Calculated properties

Calculations on In2GaAsSb2 in P3m1 with GGA-PBE yield a volume of 32 Å³ per atom.

Calculations on Fe4Co3Pt in P4/mmm with EAM (force field) yield a volume of 11 Å³ per atom.

Calculations on SnSeTe in R3m with PBE+D3(BJ) yield a volume of 27 Å³ per atom.

With PBE+D3(BJ), we obtain for Hf2S3Se in P3m1 (at 4 GPa) a volume of 20 Å³ per atom.

With LDA, we obtain for Nb4AsP3 in C2 (-2% biaxial strain in the (001) plane) a volume of 15 Å³ per atom.

With GGA-PBEsol, we obtain for Cs₂AgInI₆ in Fm3̄m a volume of 40 Å³ per atom.

With EAM (force field), we obtain for Ag in C2/m (+2.4% biaxial strain in the (001) plane) a volume of 17 Å³ per atom. Experimentally, unstrained Ag (Fm-3m) has a volume of 17.06 Å³/atom (diffraction).

With LDA, we obtain for gallium nitride in P6₃/mmc a volume of 11 Å³ per atom. In the lab, GaN (P63mc) shows a volume of 11.52 Å³/atom (diffraction).

With GGA-PBE, we obtain for BST50 in Fm3̄m ([001] axis strained uniaxially by -2%) a volume of 13 Å³ per atom.

Calculations on SiO2 in P1 with PET-MAD-S 1.6 (machine-learned potential) yield a volume of 17 Å³ per atom. As measured, it has a volume of 14.74 Å³/atom (diffraction).

With GGA-PBEsol, we obtain for RbCoPBr in Cc a volume of 28 Å³ per atom.

Calculations on ruthenium (at 12 GPa) with rSCAN yield a volume of 13 Å³ per atom. Experimentally, Ru (P63/mmc) at ambient pressure has a volume of 13.57 Å³/atom (diffraction).